Task: estimate the DFT (PBEsol) result for a (100)-oriented CoPTe surface in Pca2_1, #29 (slab thickness = 11.6 Å).
Answer: work function 4.70 eV

Q: What does r2SCAN+D3(BJ) give for the (11-20) surface of CaPdCuZn in R3m (4.3 Å film)?
A: The density of states within about 0.2 eV of the Fermi level is 0.383 states/eV per atom.

Q: What does HSE03 give for a (311)-oriented Ag3Pt surface in Pm-3m, #221 (slab thickness = 7.3 Å)?
A: The work function is 4.53 eV.

Task: estimate the DFT (PBEsol) result for Ga2Sc6O in Fm-3m, #225.
Answer: Poisson's ratio (Hill average) 0.264, longitudinal speed of sound in a polycrystal 5.904 km/s, transverse speed of sound in a polycrystal 3.341 km/s and elastic Debye temperature 422.0 K

Task: estimate the DFT-LDA result for a molybdenum dopant on a titanium site (MoTi) in CuNb2Ti in P4mm, #99 (1 of 8 replaced).
Answer: density of states within about 0.4 eV of the Fermi level 1.020 states/eV per atom

Task: estimate the vdW-DF-C09 result for 4Hb-TaS2 in P6_3/mmc, #194.
Answer: density of states within about 0.4 eV of the Fermi level 0.527 states/eV per atom

Task: estimate the r2SCAN meta-GGA result for Te substituting for Se (site 2 of 5) in Cd2Hg8S5Se5 in P1 (1 in 10).
Answer: lattice constant a 4.302 Å, lattice constant b 8.608 Å, lattice constant c 15.38 Å, mean distance from the doped site to its 4 nearest neighbours 2.793 Å and change in volume per atom 0.981 %

Q: What does HISS give for a (001)-oriented Cu4Au4Ge surface in I4/mmm, #139 (slab thickness = 7.5 Å) (remark: doubtful)?
A: The work function is 4.87 eV.

Q: What does DFT (PBEsol) give for a film, in (11-20) orientation, of ZnBeS2 (thickness ≈ 7 Å, indexed as {110} in the underlying cubic cell, O substituted for the outermost S)?
A: The mean distance to the nearest neighbour is 1.916 Å, the height between the outermost atoms is 5.245 Å and the distance from a replaced site to the nearest atom of the rest of the film is 1.523 Å.

Task: estimate the r2SCAN meta-GGA result for a neutral F vacancy (site 6 of 6) in TlHSnF6 in P1 (36-atom cell, from the pure elements) (remark: doubtful: it includes the strain energy of another functional's geometry).
Answer: formation energy 4.32 eV

Q: What does HSE06 hybrid DFT give for a neutral molybdenum self-interstitial (Mo(i)) in Y2SiMoO8 in C2, #5 (24-site supercell) (remark: doubtful: the cells may be in different spin or electronic states, so their differences needn't come from the stated change)?
A: The calculated widest gap near the Fermi level is 1.539 eV.

Q: What does HSE06 hybrid DFT give for the (101) surface of BaIr2B2 in I4/mmm (3.7 Å film) (remark: doubtful)?
A: The work function is 4.26 eV.

Task: estimate the BLYP result for AlZnCa in Imm2, #44.
Answer: density of states within about 0.2 eV of the Fermi level 0.413 states/eV per atom

Task: estimate the HISS+SOC result for a (010) film of LaYIrGa (about 10 Å thick (on the ordered crystal's own axes), with In for the outermost Ga).
Answer: work function 2.97 eV

Task: estimate the HSE06 hybrid DFT result for SrPb2Se3 in C2/m.
Answer: lattice constant a 7.608 Å, lattice constant b 4.393 Å, lattice constant c 10.78 Å, density 6.814 g/cm³, mean distance to the nearest neighbour 3.104 Å and mean distance from Se to its 6 nearest neighbours 3.108 Å

Task: estimate the GAM result for ZnCu5Au4 in C2/m, #12 (remark: doubtful: it includes the strain energy of another functional's geometry).
Answer: formation energy -0.01 eV/atom

Q: What does r2SCAN meta-GGA give for RhRb3Cl6 in P-3m1, #164?
A: The formation energy is -1.72 eV/atom.

Q: What does r2SCAN meta-GGA give for a (11-20)-oriented ZrHfN surface in P3m1, #156 (slab thickness = 11.3 Å)?
A: The density of states within about 0.2 eV of the Fermi level is 0.645 states/eV per atom.

Task: estimate the GAM result for a neutral S vacancy (next to 2 Ag, 1 Cr and 2 Ti) in AgCrTiS4 in P2 (28-atom cell).
Answer: net spin moment of the cell 12 μB and largest spin moment on one atom 3.260 μB

Task: estimate the B3LYP result for an indium dopant on a germanium site (InGe) in GeS2 in P4_2/nmc, #137 (1 of 18 replaced).
Answer: largest spin moment on one atom 0.070 μB

Q: What does HSE06 hybrid DFT give for Sb substituting for Bi (site 2 of 2) in GeBi4Te7 in P-3m1 (1 in 12)?
A: The calculated widest gap near the Fermi level is 0.866 eV and the calculated gap between filled and empty levels is 0.866 eV.
When undoped GeBi4Te7 (P-3m1) is measured, the band gap is 0.22 eV (0 K, intrinsic conductivity against temperature).

Q: What does DFT-LDA give for the (10-10) surface of Sc6RuP2 in P-62m (18.5 Å film)?
A: The work function is 3.08 eV.

Q: What does r2SCAN meta-GGA give for a neutral lanthanum monovacancy (VLa) in Ga3InAg4La2 in P-4m2, #115 (30-atom cell, chemical potentials of the pure elements)?
A: The formation energy is 3.85 eV.

Task: estimate the LDA+U result for GaCuZnBeS4 in I-4, #82.
Answer: hole mass (harmonic mean over directions) 0.430 m_e